{"compound": "Pb2HgZnS4", "space_group": "#156", "method": "GLLB-SC", "calculated Eg [eV]": 1.89}
{"compound": "Hf4RhIn", "space_group": "#123", "system": "under biaxial strain of +1.2% in the (001) plane", "method": "TASK", "calculated Eg [eV]": 0.00}
{"compound": "NaSr2AcTe2Se2", "space_group": "P2/m", "system": "+3% uniaxial strain along [010]", "method": "DFT-HSE06", "calculated Eg [eV]": 2.04}
{"compound": "AuCu2", "space_group": "#12", "method": "DFT-HSE06", "calculated Eg [eV]": 0.00}
{"compound": "MgHg2Zn5S8", "space_group": "#156", "method": "M06-2X", "calculated Eg [eV]": 4.25}
{"compound": "Li5Se", "space_group": "#189", "method": "HISS", "calculated Eg [eV]": 0.00}
{"compound": "CdPSe3", "space_group": "#148", "measured": "band gap 2.28 eV (rhombohedral)", "method": "DD-r2SCANH", "calculated Eg [eV]": 2.48}
{"compound": "Ca2HfZrP4", "space_group": "P2/m", "method": "DFT (LDA)", "calculated Eg [eV]": 0.00}
{"compound": "ScAg2Zn", "space_group": "#225", "method": "DFT-r2SCAN", "calculated Eg [eV]": 0.00}
{"compound": "VNi2Ag", "space_group": "#123", "method": "DFT-HSE06", "calculated Eg [eV]": 0.00}
{"compound": "MgThIBr5", "space_group": "#8", "method": "HSE06+D3(BJ)", "calculated Eg [eV]": 4.07}
{"compound": "KNaPH", "space_group": "P3m1", "method": "DFT-r2SCAN", "calculated Eg [eV]": 1.55}
{"compound": "HfSn3SSe7", "space_group": "#156", "method": "HSE06+D3(BJ)", "calculated Eg [eV]": 1.09}
{"compound": "LaNbO4", "space_group": "#141", "measured": "LaNbO4 (C2/c): optical gap 4.35 eV (from a fit that allows for excitons, at an unstated temperature, by diffuse reflectance, on a powder)", "method": "rMGGAC", "calculated Eg [eV]": 4.83}
{"compound": "Pt3Pd", "space_group": "#139", "method": "AM05", "calculated Eg [eV]": 0.00}
{"compound": "Cs2PtCl2Br2", "space_group": "#25", "system": "under biaxial strain of -3% in the (001) plane, other dimensions fixed", "method": "HISS", "calculated Eg [eV]": 4.08}
{"compound": "MgZn7O8", "space_group": "P3m1", "system": "+3% biaxial strain in the (0001) plane, other dimensions held", "method": "DFT-PBEsol", "calculated Eg [eV]": 0.92}
{"compound": "HfRhPt", "space_group": "#44", "system": "keeping the TaRhPt lattice", "method": "DFT-HSE06", "remark": "doubtful: it relaxed to a cell whose proportions differ from the given one's by over 8%", "calculated Eg [eV]": 0.00}
{"compound": "ScInN2", "space_group": "I41/amd", "system": "+0.75% biaxial strain in the (001) plane", "method": "revTPSS", "calculated Eg [eV]": 1.52}
{"compound": "Ag2IrCuAl2", "space_group": "#22", "system": "keeping the Ru2IrCuAl2 lattice", "method": "DFT-HSE06", "calculated Eg [eV]": 0.00}
{"compound": "ZnNi2Si2", "space_group": "#139", "method": "WC", "calculated Eg [eV]": 0.00}
{"compound": "MoRu", "space_group": "Pmmn", "measured": "Mo0.5Ru0.5 (alloy): band gap 0 eV (a metal, no gap)", "method": "DFT-HSE06", "calculated Eg [eV]": 0.00}
{"compound": "beta-SiC", "system": "under biaxial strain of +1% in the (110) plane", "measured": "unstrained SiC (β (cubic, diamond-type), F-43m): band gap 2.2 eV", "method": "DFT-HSE06", "calculated Eg [eV]": 2.15}
{"compound": "CdMoN2", "space_group": "#186", "method": "PBEsol+SOC", "calculated Eg [eV]": 0.00}